{"compound": "HfCoSi", "space_group": "F-43m", "system": "on the lattice of VCoSi", "method": "PBEsol", "remark": "doubtful", "magnetic moment [Bohr magnetons per atom]": 0.13}
{"compound": "MnNiP", "space_group": "P-62m", "method": "TPSS", "magnetic moment [Bohr magnetons per atom]": 0.77}
{"compound": "Fe3Co3Zn2C2", "space_group": "P4mm", "method": "PBEsol", "magnetic moment [Bohr magnetons per atom]": 0.52}
{"compound": "MnZn3", "space_group": "Pm-3m", "method": "LDA", "remark": "not the ground state", "magnetic moment [Bohr magnetons per atom]": 0.49}
{"compound": "CoPdCu", "space_group": "P-3m1", "method": "PBE", "magnetic moment [Bohr magnetons per atom]": 0.63}
{"compound": "HfVTi2O8", "space_group": "P422", "method": "PBE", "magnetic moment [Bohr magnetons per atom]": 0.08}
{"compound": "FeNi2", "space_group": "Cmmm", "system": "+0.75% biaxial strain in the (100) plane", "method": "PBE", "magnetic moment [Bohr magnetons per atom]": 1.34, "measured": "unstrained FeNi2 (alloy, Fm-3m): saturation moment per atom 1.444 μB (2 K, SQUID)"}
{"compound": "Ni2P3O10", "space_group": "P21/m", "method": "PBE+U", "magnetic moment [Bohr magnetons per atom]": 0.00}
{"compound": "LiV3Zn2O8", "space_group": "C2/m", "method": "PBE+U", "magnetic moment [Bohr magnetons per atom]": 0.29}
{"compound": "Mn3Sn", "space_group": "P63/mmc", "system": "-1% biaxial strain in the (0001) plane", "method": "PBEsol", "magnetic moment [Bohr magnetons per atom]": 1.24}
{"compound": "FeCo6Pt7", "space_group": "P4/mmm", "method": "optB88-vdW", "magnetic moment [Bohr magnetons per atom]": 1.18}
{"compound": "NaMnF5", "space_group": "C2/c", "method": "r2SCAN", "magnetic moment [Bohr magnetons per atom]": 0.43}
{"compound": "α-Fe", "method": "PBE", "magnetic moment [Bohr magnetons per atom]": 2.18, "measured": "saturation moment per atom 2.22 μB (ground state)"}
{"compound": "La3CeO4", "space_group": "Amm2", "system": "at 15 GPa", "method": "r2SCAN", "magnetic moment [Bohr magnetons per atom]": 0.37}
{"compound": "VCl", "space_group": "Fm-3m", "method": "PBEsol", "remark": "not the ground state", "magnetic moment [Bohr magnetons per atom]": 1.68}
{"compound": "Fe6Co2PtNi3", "space_group": "Pm", "system": "+2.4% biaxial strain in the (001) plane", "method": "PBE", "magnetic moment [Bohr magnetons per atom]": 1.78}